cubic YCoZn4 (F-43m, No. 216), under 7.5 GPa pressure by HSE06 hybrid DFT (remark: doubtful: the gap is so narrow that the bands may be crossed or inverted) → computed smallest direct gap 0.576 eV
cubic palladium monotelluride (Fm-3m, No. 225), (001) biaxial strain, ε = +1.5% by GGA-PBEsol → density of states within about 0.2 eV of the Fermi level 0.627 states/eV per atom, mean Fermi velocity 9.333 10⁵ m/s, energy relative to the unstrained cell 6.974 meV/atom, mean in-plane stress, positive in tension 3.451 GPa
In4AsSb3 (Pc) by HSE12 (remark: doubtful: it includes the strain energy of another functional's geometry) → energy relative to the Pmm2 order -0.201 meV/atom
HgPbF6 (P-3) by SevenNet-0 (machine-learned potential) → lowest optical phonon at the zone centre (negative if imaginary) 29.52 cm⁻¹
tetragonal Ta4AlSn (I422, No. 97) by GGA-PBEsol → density of states within about 0.2 eV of the Fermi level 0.714 states/eV per atom, shear modulus (Hill average) 79.21 GPa, Young's modulus (Hill average) 208.0 GPa, elastic constant C11 264.5 GPa, elastic constant C12 179.3 GPa, elastic constant C13 120.0 GPa
hexagonal CsTiI3 (P63/mmc, No. 194) by r2SCAN meta-GGA → density of states within about 0.2 eV of the Fermi level 0.739 states/eV per atom, spin polarisation near the Fermi level 99.96 %, largest spin moment on one atom 1.353 μB
orthorhombic copper antimony disulfide (Pnma, No. 62), under 3 GPa pressure by optPBE-vdW → onset of strong absorption (10 per μm) 1.654 eV, reflectance at 589 nm 47.49 %, refractive index at 589 nm 4.601, extinction coefficient at 589 nm 1.919, refractive index at 193 nm 1.685, extinction coefficient at 193 nm 1.994
tetragonal TaNbCo3Al3 (P4mm, No. 99) by GGA-PBEsol → formation energy -0.24 eV per atom
tetragonal Fe3Ir (P4/mmm, No. 123) by GGA-PBEsol → longitudinal speed of sound in a polycrystal 5.445 km/s, transverse speed of sound in a polycrystal 2.889 km/s, elastic Debye temperature 416.9 K
tetragonal Sc4Ga2O (I4/mmm, No. 139) by MACE-MPA-0 (machine-learned potential) → bulk modulus 80 GPa
cubic platinum pernitride (Pa-3, No. 205) by GGA-PBEsol → hole mass (harmonic mean over directions) 0.276 m_e
orthorhombic Os3O6Br5Cl (Fmm2, No. 42), [100] axis strained uniaxially by +2% by r²SCAN+D3(BJ) (remark: doubtful) → energy relative to the unstrained cell 3.144 meV/atom
cubic MoC (Fm-3m) by MS2 → density of states within about 0.2 eV of the Fermi level 0.646 states/eV per atom, mean Fermi velocity 5.634 10⁵ m/s, energy relative to the WC type structure 308.9 meV/atom
orthorhombic Mn2CoSn3 (Cmmm, No. 65) by PET-OMat-S (machine-learned potential) → lowest optical phonon at the zone centre (negative if imaginary) 90.44 cm⁻¹
hcp zinc (P63/mmc, No. 194) by GGA-PBEsol → computed band gap 0.00 eV [measured: band gap 0 eV (a metal, no gap)]
tetragonal Zr2O (P42/mnm, No. 136) by r²SCAN+SOC → density of states within about 0.2 eV of the Fermi level 0.461 states/eV per atom
In3Ga3Sb5As (Pm) by HSE06 hybrid DFT → formation energy -0.17 eV per atom
orthorhombic MgZn5S6 (C222, No. 21), [001] axis strained uniaxially by -1% by r2SCAN meta-GGA → volume 20.0 Å³ per atom
InAl3SbAs3 (P1) by GGA-PBEsol → formation energy -0.28 eV per atom
triclinic C4H9NO2Se (P-1, No. 2), [010] axis strained uniaxially by -1% by rVV10 → computed band gap 3.57 eV
rhombohedral SrAuO2 (R-3m, No. 166) by GGA-PBEsol → volume 19.5 Å³ per atom
tetragonal Cu4AgAl5 (P4/mmm, No. 123), [110] axis strained uniaxially by +1.2% by PET-OMAD-S (machine-learned potential) → volume 13.7 Å³ per atom
monoclinic GeSi5 (P2/c, No. 13), (001) biaxial strain, ε = +3% by MS2 → volume 21.2 Å³ per atom
rhombohedral HgCdSTe (R3m, No. 160), (0001)-plane biaxial strain: +2%, cell clamped out of plane by GGA-PBEsol (remark: without LO-TO splitting) → highest zone-center phonon frequency 247 cm⁻¹
orthorhombic Hf4CO (Pmmm, No. 47) by MS-B86bl (remark: doubtful: it includes the strain energy of another functional's geometry) → formation energy -1.16 eV per atom
rhombohedral SnPb3O6 (R3, No. 146) by optPBE-vdW → formation energy -1.37 eV per atom
triclinic ZrVMo2N4 (P-1, No. 2) by r²SCAN+rVV10 (remark: doubtful: the cells may differ in a second way, such as a distortion that only some of them made, so their differences needn't come from the stated change) → density of states within about 0.4 eV of the Fermi level 0.363 states/eV per atom, energy relative to the P2/m order with 44% unlike pairs -19.75 meV/atom
cubic triiron aluminide (Fm-3m, No. 225), [110] axis strained uniaxially by +0.75% by LDA (VWN) → net magnetic moment 1.36 μB per atom [measured: unstrained Fe3Al (Fm-3m): saturation moment per atom 1.3 μB]
cubic Mo3Au (Pm-3n, No. 223) by HSE12s → computed band gap 0.00 eV
NbSn2 (Fddd), at 1 GPa by r2SCAN meta-GGA → volume 22.3 Å³ per atom [measured: NbSn2 (Fddd) at ambient pressure: volume 22.19 Å³/atom (diffraction)]
Ni2AgCu6Sn3 (Imm2), at 10 GPa by GGA-PBEsol → volume 13.1 Å³ per atom
KNaSr2Cl6 (R3), +2.25% uniaxial strain along [11-20] by HSEsol → computed band gap 6.46 eV